With r2SCAN, we obtain for ordered Al0.5Ga1.5Te3 (No. 1) (remark: without LO-TO splitting) a highest optical phonon frequency at Γ of 342 cm-1. As measured, GaSe (P63mc) has a band gap of 2.3 eV (film, 3 layers, 77 K, scanning tunnelling spectroscopy). With PBEsol+D3, we obtain for delta-GaSe a calculated band gap Eg of 0.78 eV. Calculations on AuCN (P6mm) with evGW0@r2SCAN yield a calculated band gap Eg of 1.99 eV. With LDA (VWN), we obtain for MgAg2Cu (No. 139) a N(E) within ~0.2 eV of EF of 0.297 states/eV per atom and a mean Fermi velocity ⟨vF⟩ of 12.07 10⁵ m/s.